anti-CdCl2-type Cs2O(11-20) surface, 6.2 Å thick film
functional: BLYP
theoretical smallest direct gap: 0.765 eV
measured: bulk Cs2O (R-3m): smallest direct gap = 2.2 eV (powder, 4.2 K, optical absorption)

ordered In0.5Ga0.5Se (space group R3m), 2D form, 3-layer stack
functional: PBE+D3(BJ)
remark: doubtful
ionization potential: 5.64 eV

MnNbO4 (space group Cmmm), tungsten at the niobium position, site fraction 1/6
functional: WC
remark: doubtful
net spin moment of the cell: 0.186 μB
largest spin moment on one atom: 3.723 μB

TaWMo2(1 1 0) surface (space group Fm-3m), 9.0 Å thick film
functional: GGA-PBE
remark: doubtful: it includes the strain energy of another functional's geometry
surface energy: 2.89 J/m²

TiCrH (space group Amm2), (110) surface, 8.7 Å film
functional: GGA-PBEsol
remark: doubtful
distance between the film's outermost nuclei: 7.766 Å
shortest distance between two atoms: 1.680 Å

RbNaHI(1 1 0) surface (space group P4mm), 12.3 Å thick film
functional: HSE06@PBE
electron affinity: 1.33 eV

Ru3Ga (space group P63/mmc)
functional: GGA-PBEsol
density of states within about 0.4 eV of the Fermi level: 1.290 states/eV per atom

MgV2O6 (space group C2/m), neutral magnesium on the vanadium site, vs. pure elements, 27 atoms/cell
functional: GGA-PBEsol
formation energy: 4.81 eV